Simulation summary

formula & space group & system & theory & atomic volume [Å^3/atom] & observed \\
\hline
VCuCl2F & C2/m & at 4.5 GPa & BLYP & 18 & - \\
ordered Sn0.5Ge0.5 & #160 & - & GFN1-xTB (tight binding) & 29 & - \\
WMoN & #160 & - & DFT (LDA) & 12 & - \\
GaBi & P63/mmc & - & DFT (PBEsol) & 26 & - \\
ordered K0.5Li0.5CuTe & #164 & - & DFT (PBEsol) & 23 & - \\
ZrMo2N3 & #182 & - & PET-OMat-S (machine-learned potential) & 11 & - \\
IrGe & #62 & - & DFT (PBEsol) & 15 & volume = 15.37 Å³/atom (diffraction) \\
Co4Pd & #63 & ε_[100] = -1.5%, uniaxial & SevenNet-l3i5 (machine-learned potential) & 12 & - \\